Computed values

| compound | symmetry | method | result | lab value |
|---|---|---|---|---|
| Na₃AlP₂ | Ibam | r2SCAN+rVV10 | volume per atom 22.0 Å³/atom | volume 22.63 Å³/atom (diffraction) |
| Bi2TiO5 | I4mm | HSE | calculated smallest valence-to-conduction band separation at the same k-point 3.64 eV | - |
| NpRh₂As₂ | P4/nmm | GGA-PBE | density ρ 10.91 g/cm³; energy above the convex hull of competing phases -26 meV/atom; cohesive energy per atom 5.09 eV atom⁻¹; density of states at the Fermi level 1.01 per eV per atom | - |
| pyrite-type NiAs₂ | - | r²SCAN | formation enthalpy -0.26 eV atom⁻¹ | - |
| NaNi₂BeAs | I4/mmm | r2SCAN+rVV10 | density ρ 5.49 g/cm³; energy above the convex hull of competing phases 35 meV/atom; cohesive energy per atom 3.98 eV atom⁻¹; density of states at the Fermi level 0.31 per eV per atom | - |
| CaRuGeH | P4/nmm | r²SCAN | volume per atom 16.6 Å³/atom | - |
| BaCu₂O₃ | Cmmm | r2SCAN+rVV10 | calculated VBM–CBM gap 0.99 eV | - |
| BeInAlTe₄ | I-4 | HSE | formation enthalpy -0.51 eV atom⁻¹ | - |
| FePaO₄ | I4₁/amd | r2SCAN+U | formation enthalpy -2.97 eV atom⁻¹ | - |
| BaCuSeF | P4/nmm | r2SCANh | calculated smallest valence-to-conduction band separation at the same k-point 2.44 eV; density ρ 6.07 g/cm³; energy above the convex hull of competing phases -30 meV/atom | band gap 3.0 eV (P4/nmm, 298 K, bulk, undoped) |
| TaVC₂ | P6₃/mmc | r²SCAN | formation enthalpy -0.57 eV atom⁻¹ | - |
| V₄O₇(OH) | Pm | PBEsol, Reuss's bound at 300 K | PBEsol Reuss bulk modulus K_R at 300 K 187 GPa | - |
| LiTl₂AlF₆ | Fm-3m | r2SCAN+rVV10 | formation enthalpy -3.00 eV atom⁻¹ | - |
| La₃Ta₄N₃ | P4/nmm | r²SCAN | volume per atom 18.6 Å³/atom | - |
| SnF4 | Fdd2 | r2SCAN+rVV10 | density ρ 5.06 g/cm³; energy above the convex hull of competing phases 41 meV/atom; cohesive energy per atom 4.03 eV atom⁻¹ | SnF4 (I4/mmm): density 4.78 g/cm³ (292 K), cohesive energy 3.69 eV per atom (heats of formation) |
| Cs₂AuBi | Cmcm | r2SCAN+rVV10 | formation enthalpy -0.54 eV atom⁻¹ | - |
| Ag2BaTe2 | Pnma | r²SCAN | volume per atom 30.4 Å³/atom | - |
| Y₃Mg₂N₄Cl | P-3m1 | r²SCAN | volume per atom 14.9 Å³/atom | - |
| KNaThF6 | P-3 | r²SCAN | density ρ 5.03 g/cm³; energy above the convex hull of competing phases -7 meV/atom; cohesive energy per atom 5.33 eV atom⁻¹ | density 4.985 g/cm³ (single crystal, calculated from X-ray cell, X-ray diffraction) |
| cubic K₂LiAlF₆ | - | r2SCAN, at 300 K with vibrations | r2SCAN volume at 300 K including vibrational effects 12.36 Å³/atom | volume 12.06 Å³/atom (diffraction) |
| Na₂MgCl₄ | Pbam | r²SCAN | formation enthalpy -2.12 eV atom⁻¹ | - |
| Lu₂FeP₂ | Pn-3m | GGA-PBE | formation enthalpy -0.77 eV atom⁻¹ | - |
| Na₂CuMgF₆ | P2₁/c | r²SCAN | volume per atom 11.3 Å³/atom | - |
| Rb₂Fe₄Se₃S₃ | Pm | r2SCAN+rVV10 | calculated smallest valence-to-conduction band separation at the same k-point 1.36 eV | - |
| Rb₂HgBr₄ | P2₁ | r2SCAN+rVV10 | density ρ 4.47 g/cm³; energy above the convex hull of competing phases 15 meV/atom; cohesive energy per atom 2.57 eV atom⁻¹ | - |
| Cs₂PbF₆ | P-3m1 | r²SCAN | density ρ 5.45 g/cm³; energy above the convex hull of competing phases -65 meV/atom; cohesive energy per atom 3.71 eV atom⁻¹ | - |
| LiLaBi₂ | P4/nmm | GGA-PBE | magnetic moment per atom 0.00 μ_B/atom | - |
| KCa₂Mg₂As₃ | R-3m | r2SCAN+rVV10 | density ρ 3.13 g/cm³; cohesive energy per atom 3.29 eV atom⁻¹ | - |
| LuBiO₄ | C2/c | GGA-PBE | volume per atom 13.2 Å³/atom | - |
| Ag₂SrSiS₄ | I-42m | r²SCAN | volume per atom 22.0 Å³/atom | - |
| LaHTe | P-6m2 | HSE | calculated VBM–CBM gap 2.45 eV | - |
| CsPuO₄ | P4/mbm | r²SCAN | volume per atom 19.1 Å³/atom | - |